formula & space group & case & functional & remark & result & lab value \\
\hline
Hg₃La₂Ca & P4/mmm, no. 123 & - & r2SCAN+SOC & - & formation energy -0.67 eV per atom & - \\
copper(I) dicyanamide & Cmcm, no. 63 & (010) biaxial strain, ε = +1% & HSE06+D3 & - & lattice constant a 3.613 Å; lattice constant b 6.157 Å; lattice constant c 15.79 Å; density 2.451 g/cm³; mean distance to the nearest neighbour 1.290 Å; shortest distance from Cu to its first shell of neighbours 1.809 Å & CuC2N3 (Cmcm): a = 3.563, b = 6.111, c = 15.259 Å (293 K, powder X-ray diffraction, on the paper's own axes) \\
Ga₄Mg₄PN₃ & I4mm, no. 107 & - & r2SCAN meta-GGA & - & volume 14.5 Å³ per atom & - \\
Cu₂ScYO₄ & P-3m1, no. 164 & - & DFT (PBEsol) & - & mean electron effective mass 0.87 electron masses & - \\
IrCoTa₂Zr₂Si₄ & C222, no. 21 & - & r2SCAN meta-GGA & - & volume 16.2 Å³ per atom & - \\
Ga₂AlPd₂Y & P-3m1, no. 164 & - & r2SCAN-L & - & formation energy -0.73 eV per atom & - \\
hexagonal cadmium telluride & - & (11-20) biaxial strain, ε = +1% & r2SCAN meta-GGA & - & energy relative to the unstrained cell 1.349 meV/atom; mean in-plane stress, positive in tension 0.617 GPa & - \\
indium monotelluride & C2/m, no. 12 & - & evGW@r2SCAN & - & calculated band gap 1.14 eV & InTe (tetragonal TlSe-type, I4/mcm): band gap = 0.4 eV (77 K, scanning tunnelling spectroscopy) \\
NbLaCa₂O₆ & R3, no. 146 & P = 16 GPa & r2SCAN meta-GGA & - & lowest optical phonon at the zone centre (negative if imaginary) 148.1 cm⁻¹; mean electronic relative permittivity 4.322; long-wavelength refractive index (mean over directions) 2.079; birefringence (extraordinary less ordinary index) -0.071 & - \\
Ga6AlAsSb6 & Imm2 & -1% uniaxial strain along [100] & PET-OMAD-S (machine-learned potential) & - & lowest optical phonon at the zone centre (negative if imaginary) 35.85 cm⁻¹ & - \\
AlGeTe3 & P-31m & on the lattice of AlSiTe3 & rVV10 & - & calculated smallest direct gap 0.765 eV & - \\
Sr4Zr3PbO12 & Im-3m & - & DFT (PBEsol) & - & lowest optical phonon at the zone centre (negative if imaginary) -176.7 cm⁻¹; mean electronic relative permittivity 4.701; long-wavelength refractive index (mean over directions) 2.168; birefringence (extraordinary less ordinary index) 0.000 & - \\
iron monosilicide & P6/mmm, no. 191 & keeping the FeGe lattice & r2SCAN+rVV10 & - & net magnetic moment 1.04 μB per atom & unstrained FeSi (phase not stated): saturation moment per atom = 0.1 μB (5 K, disordered alloy, per Fe atom, magnetisation measurements) \\
MgSc2In & Pmmm & - & DFT (PBEsol) & - & lowest optical phonon at the zone centre (negative if imaginary) 118.8 cm⁻¹; electron-phonon coupling constant λ 0.260; electrons' mean free path at 300 K 5.360 nm & - \\
Zn₂GeSiSb₃As & P1, no. 1 & - & HSE06 hybrid DFT & - & mean electron effective mass 0.15 electron masses & - \\
Ca4BiTe2Cl & I4/mmm & - & DFT (PBEsol) & - & lowest optical phonon at the zone centre (negative if imaginary) 34.69 cm⁻¹ & - \\
LiIrTe2 & P-3m1 & +6.75% shear strain between [11-20] and [1-100] & BEEF-vdW & doubtful: the differences between the cells may be largely numerical noise or rounding; without LO-TO splitting & highest zone-center phonon frequency 317 cm⁻¹ & - \\
AuCs₃I₂ & I4/mmm, no. 139 & keeping the Rb₃AuI₂ lattice & HISS+SOC & - & calculated band gap 3.21 eV & - \\
YCdRbBr₅Cl & P1, no. 1 & - & PET-MAD-S 1.6 (machine-learned potential) & - & shear modulus (Hill average) 4.95 GPa; Young's modulus (Hill average) 13.09 GPa; highest zone-centre vibration of the computed cell 246.5 cm⁻¹; energy of mixing from RbCdYBr6 and RbCdYCl6 in the P312 structure -1.631 meV/atom; Poisson's ratio (Hill average) 0.323; longitudinal speed of sound in a polycrystal 2.300 km/s & - \\
NbW₂ & Cmcm, no. 63 & (100) biaxial strain, ε = -2.4% & PBEsol+DMFT & - & largest lasting moment of a d shell in the paramagnet 0.045 μB; largest instantaneous moment of a d shell 1.701 μB; mass enhancement of the quasiparticles 1.025 & - \\
Hf4CN3 & Amm2 & - & SevenNet-l3i5 (machine-learned potential) & - & bulk modulus 240 GPa & - \\
ZrCaGeO₅ & C2/c, no. 15 & (001) biaxial strain, ε = -1.6% & DFT (PBEsol) & - & lowest optical phonon at the zone centre (negative if imaginary) -54.77 cm⁻¹; mean electronic relative permittivity 3.964; long-wavelength refractive index (mean over directions) 1.991 & - \\
AuMgBa₂ & P4/mmm, no. 123 & - & HSE06 hybrid DFT & - & elastic Debye temperature 144.1 K & - \\
K3ClBr2 & P-3m1 & at 1.5 GPa & r2SCAN meta-GGA & - & lowest optical phonon at the zone centre (negative if imaginary) 68.35 cm⁻¹; mean electronic relative permittivity 2.468; long-wavelength refractive index (mean over directions) 1.571; birefringence (extraordinary less ordinary index) -0.002 & - \\